DFT results

| Crystal | Space group | System | Method | Remark | Result | observed |
|---|---|---|---|---|---|---|
| La3Fe2O3P2 | I4/mmm | +4.5% shear strain between [100] and [001] | WC | - | average DOS within approximately ±0.2 eV of the Fermi level 0.390 states/eV per atom | - |
| SiW2AlC2 | P63/mmc | - | DFT-r2SCAN | - | D_calc 10.84 g/cm3; nearest-neighbor distance averaged over all atoms 2.201 Å; unit cell dimension a 2.863 Å; cell parameter along the c axis 19.28 Å; average Si-site bond length (6 nearest neighbors) 2.020 Å | - |
| PtNiTa | C2/m, monoclinic | pressure: 4.5 GPa | DFT-PBEsol | - | computed E_gap 0.00 eV | - |
| SnSiO4 | P312, trigonal | (0001) biaxial strain, ε∥ = +3%, ε⊥ = 0 | DFT-r2SCAN | - | nearest-neighbor distance averaged over all atoms 1.772 Å; smallest first-neighbour distance of silicon 1.613 Å; distance from Si to its farthest first-shell neighbor 1.651 Å | - |
| Nb2ZrSi3Ge3 | C2, monoclinic | - | DFT-PBEsol | - | cell volume per atom 15.7 Å3/atom | - |
| AlIn3NP3 | Amm2, orthorhombic | at the lattice parameters of Ga3AlNP3 | DFT-PBEsol | - | average DOS within approximately ±0.2 eV of the Fermi level 0.065 states/eV per atom | - |
| GaPt9Sc2 | P4/mmm, tetragonal | - | MACE-MPA-0 (machine-learned potential) | - | compression modulus 198 GPa | - |
| vacancy-ordered double perovskite PtCs2Cl6 | - | - | DFT-PBEsol | - | static dielectric constant κ 5.6 | - |
| AgCo2Mg6 | P-3m1, trigonal | - | r2SCAN+SOC | - | average DOS within approximately ±0.2 eV of the Fermi level 0.388 states/eV per atom; largest single-site spin moment (m_max) 1.774 Bohr magnetons; largest single-atom μ_orb (magnitude) 0.080 Bohr magnetons | - |
| Co6NiTa2Si2 | P3m1 | - | DFT-HSE06 | - | average DOS within approximately ±0.4 eV of the Fermi level 0.438 states/eV per atom | - |
| ZnRuMn2C | P4/mmm, tetragonal | at the lattice parameters of Mn2CoZnC | DFT-PBEsol | - | average DOS within approximately ±0.2 eV of the Fermi level 0.806 states/eV per atom; degree of spin polarisation around EF -21.77 %; largest single-site spin moment (m_max) 1.778 Bohr magnetons; E_MAE (easy axis > 0) 0.229 meV atom⁻¹; magnetocrystalline anisotropy energy density (positive for an easy axis) 3.425 MJ/m³; orbital contribution to the magnetic moment of the most magnetic element 0.073 Bohr magnetons | - |
| Nb2GeO6 | C2/c | - | GW (G0W0 from HSE06) | - | computed E_gap 3.47 eV | - |
| Hf2Nb2WC5 | R3m | R3m order with 10% unlike pairs | r2SCAN+SOC | doubtful: it includes the strain energy of another functional's geometry | relative energy vs. the R3m ordering with 20% heteroatomic pairs 21.35 meV atom⁻¹ | - |
| Nb2TiSi3Ge3 | C2, monoclinic | - | r2SCAN+SOC | - | average DOS within approximately ±0.2 eV of the Fermi level 0.253 states/eV per atom | - |
| MnSe | P63/mmc | - | DFT-HSE06 | not the ground state; doubtful: it relaxed to a cell whose proportions differ from the given one's by over 8% | largest single-site spin moment (m_max) 4.581 Bohr magnetons | - |
| Sn4Ni3 | C2/m, monoclinic | - | DFT-PBEsol | - | cell volume per atom 17.5 Å3/atom | volume 17.86 Å³/atom (diffraction) |
| VFe | P4/nmm | - | AM05 | - | average DOS within approximately ±0.2 eV of the Fermi level 0.603 states/eV per atom; Fermi velocity averaged over the Fermi surface 3.446 10⁵ m/s; degree of spin polarisation around EF 4.71 %; largest single-site spin moment (m_max) 1.942 Bohr magnetons | VFe (Pm-3m): ordered moment 0.91 μB (for Fe, ordered alloy, average Fe moment) |
| Zr3Ni2Si3Ge | Cm | - | DFT-HSE06 | - | average DOS within approximately ±0.2 eV of the Fermi level 0.256 states/eV per atom | - |
| Fe2TaB4 | Immm, orthorhombic | - | DFT-PBEsol | - | cell volume per atom 8.4 Å3/atom | - |
| Nb2PdS6 | C2/m, monoclinic | pressure: 1 GPa | rVV10 | - | average DOS within approximately ±0.2 eV of the Fermi level 0.173 states/eV per atom | - |
| CoTa2 | I4/mcm, tetragonal | - | LAK | - | computed E_gap 0.00 eV | band gap 0 eV (C16, a metal, no gap) |
| C8H5ClN4 | P-1, triclinic | pressure: 1.5 GPa | HSE06+D3(BJ) | - | electron effective mass 1.70 m_0 | - |
| PtCo2W | I4/mmm, tetragonal | pressure: 5 GPa | WC | - | average DOS within approximately ±0.4 eV of the Fermi level 1.048 states/eV per atom; largest single-site spin moment (m_max) 0.649 Bohr magnetons | - |
| 36H-SiC | P3m1 | +3% uniaxial strain along [0001] | DFT-r2SCAN | - | energy relative to the unstrained structure 15.72 meV atom⁻¹; stress along the uniaxial loading direction (positive for tension) 15.92 GPa | - |
| N2O | Pnma, orthorhombic | - | r2SCAN+D3(BJ) | doubtful | directional harmonic mean hole mass ⟨1/mh*⟩⁻¹ 7.226 m_0 | - |
| CdGdAsO | P4/nmm, tetragonal | -1.6% (001) biaxial strain | DFT-PBEsol | - | cell volume per atom 18.3 Å3/atom | - |
| Zr4AsSe5 | C2/m | -2.4% biaxial strain in the (001) plane | DFT-HSE06 | - | average DOS within approximately ±0.2 eV of the Fermi level 0.314 states/eV per atom; energy relative to the unstrained structure 13.81 meV atom⁻¹; average in-plane stress (tensile positive) -3.991 GPa | - |
| In2PbZnCl6 | R-3 | on the lattice of In2PbMnCl6 | DFT-r2SCAN | - | directional harmonic mean hole mass ⟨1/mh*⟩⁻¹ 2.029 m_0 | - |
| FeCrNb4B4 | P4/m, tetragonal | - | RPA@PBEsol | doubtful: it includes the strain energy of another functional's geometry | ΔEf -0.68 eV/atom | - |
| Pb3MgS2SeTe | I4mm, tetragonal | uniaxially strained by +1.6% along [110] | DFT-PBEsol | - | strong-absorption edge at α = 10 × 10⁴ cm⁻¹ 1.410 eV; reflectance (589 nm) 49.69 %; index of refraction at 589 nm 4.848; k at 589 nm 2.086; index of refraction at 193 nm 1.248; k at 193 nm 1.951 | - |
| PtCu2Al3 | P-3m1 | - | LAK | - | average DOS within approximately ±0.2 eV of the Fermi level 0.202 states/eV per atom | - |
| h-BN | P6_3/mmc, hexagonal | uniaxially strained by -2.4% along [1-100] | HSE06@PBE | - | computed direct band gap 4.886 eV | BN (hexagonal layered, P63/mmc): smallest direct gap 6.36 eV (film, 300 K, photocurrent excitation spectroscopy) |